Calculated properties

Calculations on MgPTe₃ (space group R3̄, no. 148) with DFT (r2SCAN) yield a volume of 32 Å³ per atom.

With DFT-LDA, we obtain for Ba₇PbBe₄Ti₇O₂₆ (space group Cm, no. 8) a volume of 12 Å³ per atom.

With r2SCAN+rVV10, we obtain for BaGe₂Te₅ (space group Fd3̄m, no. 227) a volume of 37 Å³ per atom.

Calculations on Ta₁₀Sb₅As₂Te (space group Pm, no. 6) with rev-vdW-DF2 yield a volume of 20 Å³ per atom.

Calculations on ordered MgIn₀.₂₅Ga₀.₇₅SbSe (space group Pm, no. 6) with r2SCAN+rVV10 yield a volume of 28 Å³ per atom.

Calculations on NaTiS₂ (space group P6₃/mmc, no. 194) with DFT (r2SCAN) yield a volume of 19 Å³ per atom. In experiments on NaTiS2 (R-3m), the volume is 17.87 Å³/atom (diffraction).

Calculations on Cs2Cu3SnF12 (space group P21/c) with DFT (r2SCAN) yield a volume of 16 Å³ per atom.

Calculations on alpha-PbO (space group P4/nmm) with optB86b-vdW yield a volume of 20 Å³ per atom. Measurements on PbO (P4/nmm) find a volume of 19.84 Å³/atom (diffraction).

Calculations on C₂₉H₄ (space group P1̄, no. 2) with r2SCAN+rVV10 yield a volume of 8 Å³ per atom.

Calculations on In4AsP3 (space group P63mc) with r2SCAN+rVV10 yield a volume of 26 Å³ per atom.

Calculations on zircon-type YAsO₄ (space group I4₁/amd, no. 141) with DFT (r2SCAN) yield a volume of 13 Å³ per atom. When it is measured, the volume is 12.40 Å³/atom (diffraction).

Calculations on InTeBr (space group P3m1, no. 156) with r2SCAN+rVV10 yield a volume of 37 Å³ per atom. Measurements on InTeBr (P21/c) find a volume of 34.31 Å³/atom (diffraction).

Calculations on Y2Au6In (space group I4/mmm) with DFT (r2SCAN) yield a volume of 20 Å³ per atom.

With hybrid DFT (HSE06), we obtain for Li₂TiO₃ (space group Immm, no. 71) a volume of 9 Å³ per atom. As measured, Li2TiO3 (C2/c) has a volume of 8.86 Å³/atom (diffraction).

Calculations on MgZn2As2 (space group I41/acd) with r2SCAN+rVV10 yield a volume of 21 Å³ per atom.

With DFT (r2SCAN), we obtain for 3R-CaSi2 (space group R-3m) a volume of 22 Å³ per atom. As measured, CaSi2 (P-3m1) has a volume of 22.25 Å³/atom (diffraction).

Calculations on TiSn₇O₁₆ (space group Immm, no. 71) with DFT (r2SCAN) yield a volume of 12 Å³ per atom.

With r2SCAN+rVV10, we obtain for MgSb₂I₂ (space group R3̄m, no. 166) a volume of 35 Å³ per atom.

Calculations on LiPdGa (space group P3m1, no. 156) with DFT (r2SCAN) yield a volume of 14 Å³ per atom.

Calculations on ZrTaAsS (space group P3m1, no. 156) with r2SCAN+rVV10 yield a volume of 17 Å³ per atom.

Calculations on Li₂In₄AlAs₃Se₄ (space group Cmc2₁, no. 36) with r2SCAN+rVV10 yield a volume of 26 Å³ per atom.

With optB86b-vdW, we obtain for Li₂YCu₂Te₄ (space group P3̄m1, no. 164) a volume of 24 Å³ per atom.

Calculations on ScCu₂Al (space group Fm3̄m, no. 225) with DFT (PBEsol) yield a volume of 14 Å³ per atom.

With r2SCAN+U, we obtain for MnSn(BO₃)₂ (space group R3̄, no. 148) a volume of 10 Å³ per atom. Experiment gives it a volume of 10.15 Å³/atom (diffraction).